Computed values

## MnNi2Pd3Ge3 [Amm2]
DFT-PBEsol results
volume per atom: 13.7 Å^3/atom

## AlAsIn2P2 [P3m1]
DFT-PBE results
volume per atom: 25.4 Å^3/atom

## Mo2S3Se [C2/m]
PET-OMAD-S+D3(BJ) (machine-learned potential) results
volume per atom: 16.9 Å^3/atom

## CdO4Zn3 [Pm-3m]
DFT (r2SCAN) results
volume per atom: 10.7 Å^3/atom

## CoNiGeSi [P21]
SevenNet-l3i5 (machine-learned potential) results
volume per atom: 12.0 Å^3/atom

## In2ScN3 [Cmc21]
MACE-MPA-0 (machine-learned potential) results
volume per atom: 15.6 Å^3/atom

## BiNaO2 [C2/c]
DFT-PBE results
volume per atom: 16.1 Å^3/atom
experimental value: volume 15.60 Å³/atom (diffraction)

## ZrTiO4 [I41/a]
DFT (LDA) results
volume per atom: 10.4 Å^3/atom

## fcc Pt
SCAN results
volume per atom: 14.8 Å^3/atom
experimental value: volume 15.09 Å³/atom (diffraction)

## Fe3Mn [Cmmm]
MEAM (force field) results
volume per atom: 11.9 Å^3/atom

## BaCaNbO6Ti [Pmmm]
DFT-PBEsol results
volume per atom: 12.6 Å^3/atom

## Al2AsGa2NP2 [Cm]
DFT-PBE results
volume per atom: 18.5 Å^3/atom

## L10 FeNi
DFT-PBEsol results
volume per atom: 10.8 Å^3/atom
experimental value: volume 11.49 Å³/atom (diffraction)

## Al2As2CsO7Rb [Imm2]
MACE-MPA-0 (machine-learned potential) results
volume per atom: 19.0 Å^3/atom

## AlGaIn2S6 [R3]
PBE+D3 results
volume per atom: 20.0 Å^3/atom

## CdHg3Se4 [P-43m]
WC results
volume per atom: 29.1 Å^3/atom

## BaGe2Sn [Cmcm]
PET-MAD-S 1.6 (machine-learned potential) results
volume per atom: 28.1 Å^3/atom

## Mg3S2Te [P31m]
PET-MAD-S 1.6 (machine-learned potential) results
volume per atom: 25.9 Å^3/atom

## AgW4 [I4/mmm]
MACE-MPA-0 (machine-learned potential) results
volume per atom: 16.4 Å^3/atom

## CoLaTe [F-43m]
DFT-PBE results
volume per atom: 23.4 Å^3/atom

## HfS4Se2Sn2 [Cm]
PBE+D3(BJ) results
volume per atom: 23.2 Å^3/atom

## C2NbTa [Pmm2]
DFT-PBE results
volume per atom: 11.6 Å^3/atom

## 12R-I2Pb [R-3m]
PBE+D3(BJ) results
volume per atom: 41.6 Å^3/atom
experimental value: volume 41.84 Å³/atom (diffraction)

## NiRh [P-6m2]
SevenNet-0 (machine-learned potential) results
volume per atom: 12.7 Å^3/atom

## Ge2HfSi2Ti3 [Fmmm]
PET-OMat-S (machine-learned potential) results
volume per atom: 16.3 Å^3/atom

## antifluorite K2Se
DFT (LDA) results
volume per atom: 34.6 Å^3/atom
experimental value: volume 37.69 Å³/atom (diffraction)

## GeIn2O7Si [Cm]
MACE-MPA-0 (machine-learned potential) results
volume per atom: 12.9 Å^3/atom

## sudburyite (PdSb)
DFT (LDA) results
volume per atom: 19.8 Å^3/atom
experimental value: volume 20.10 Å³/atom (diffraction)

## 1T-S2Ta
PBE+D3(BJ) results
volume per atom: 18.5 Å^3/atom
experimental value: S2Ta (Fmm2): volume 35.06 Å³/atom (diffraction)

## As2Ga3InSb2 [P3m1]
DFT-PBE results
volume per atom: 28.4 Å^3/atom

## CrMo2N4V [P-3m1]
SevenNet-0 (machine-learned potential) results
volume per atom: 9.4 Å^3/atom

## zinc-blende GaP [F-43m]
DFT-PBEsol results
volume per atom: 20.1 Å^3/atom
experimental value: volume 20.24 Å³/atom (diffraction)